Simulation summary

## Li2SiO3 (space group Cc)
SevenNet-l3i5 (machine-learned potential) results
E_f: -2.50 eV/atom
measured: Li2SiO3 (Cmc21): formation enthalpy = -1648.1 kJ/mol (298 K)

## Si3Ge3N8 (space group Cc)
r²SCAN+SOC results
E_f: -0.72 eV/atom

## tetragonal Al₂CS (space group P4̄m2)
r2SCAN meta-GGA results
E_f: -0.71 eV/atom

## monoclinic ZrSSe (space group P2₁/m)
MS2 results
remark: doubtful: it includes the strain energy of another functional's geometry
E_f: -1.58 eV/atom

## ScPd2Au (space group P4/mmm)
PET-OMat-S (machine-learned potential) results
E_f: -0.84 eV/atom

## rhombohedral Ge₇S₂SeTe₄ (space group R3m)
vdW-DF3-opt1 results
E_f: -0.18 eV/atom

## orthorhombic CrMo₂Fe₆Si₃ (space group Immm)
r2SCAN meta-GGA results
remark: doubtful: it relaxed to a cell whose proportions differ from the given one's by over 8%
E_f: -0.05 eV/atom

## orthorhombic Ta₂NbWRu₂ (space group Cmmm)
r²SCAN-L results
remark: doubtful: it includes the strain energy of another functional's geometry
E_f: -0.28 eV/atom

## tetragonal SrMgPd₆ (space group P4/mmm)
SCAN results
remark: doubtful: it includes the strain energy of another functional's geometry
E_f: -0.42 eV/atom

## GaAl2B2N5 (space group Cm)
optB88-vdW results
remark: doubtful: it includes the strain energy of another functional's geometry
E_f: -1.11 eV/atom

## NiRu3Co4 (space group C222)
PET-OMat-S (machine-learned potential) results
E_f: 0.14 eV/atom

## orthorhombic Na₃AgO₂ (space group Ibam)
MS0 results
E_f: -1.15 eV/atom

## tetragonal Ga₄NAs₂Sb (space group I4̄2m)
rev-vdW-DF2 results
remark: doubtful: it includes the strain energy of another functional's geometry
E_f: -0.21 eV/atom

## Zr3S4Se2 (space group P31m)
rVV10 results
E_f: -1.57 eV/atom

## V2AlC (space group R-3m)
AM05 results
E_f: -0.47 eV/atom
measured: V2AlC (P63/mmc): formation enthalpy = -188.3 kJ/mol (298 K, from measured equilibrium temperature)

## Al5P2AsSb2 (space group I-4m2)
HSE06 hybrid DFT results
E_f: -0.48 eV/atom

## Mg3SSeTe (space group Cm)
GGA-PBEsol results
E_f: -1.13 eV/atom

## rhombohedral CsOsF₆ (space group R3̄m)
r2SCAN meta-GGA results
E_f: -2.43 eV/atom

## rhombohedral LuGaCO (space group R3̄m)
r²SCAN-L results
remark: doubtful: it includes the strain energy of another functional's geometry
E_f: -1.51 eV/atom

## trigonal BaCaZn₂In₂ (space group P3̄m1)
PET-OMat-S (machine-learned potential) results
E_f: -0.38 eV/atom

## scheelite LuNbO₄
r2SCAN meta-GGA results
E_f: -3.48 eV/atom

## monoclinic Tl₂SnZn₂Te₄ (space group C2/m)
r2SCAN meta-GGA results
E_f: -0.38 eV/atom

## As4Se5 (space group P21/m)
MACE-MPA-0+D3(BJ) (machine-learned potential) results
E_f: -0.08 eV/atom

## Fr2AgBiBr3Cl3 (space group Fmm2)
r2SCAN meta-GGA results
E_f: -1.48 eV/atom

## trigonal AgCuBr₆ (space group P312)
GGA-PBEsol results
E_f: -0.22 eV/atom

## monoclinic Hf₂GeS₄Se₂ (space group Cm)
r²SCAN+rVV10 results
E_f: -1.21 eV/atom

## MgPt5As (space group P4/mmm)
r2SCAN meta-GGA results
E_f: -0.53 eV/atom

## orthorhombic Ag₂GeTe₂S (space group Cmc2₁)
r²SCAN-L results
E_f: -0.12 eV/atom

## monoclinic CsRbCdCa₂O₄ (space group Cm)
AM05 results
remark: doubtful: it includes the strain energy of another functional's geometry
E_f: -1.72 eV/atom

## cubic Au₃AsSe₄ (space group P4̄3m)
SCAN+rVV10 results
E_f: 0.10 eV/atom

## tetragonal Ti₄MoIr₃ (space group P4/mmm)
SevenNet-l3i5 (machine-learned potential) results
E_f: -0.75 eV/atom

## rhombohedral Sr₄As₂BrI (space group R3̄m)
AM05 results
remark: doubtful: it includes the strain energy of another functional's geometry
E_f: -1.51 eV/atom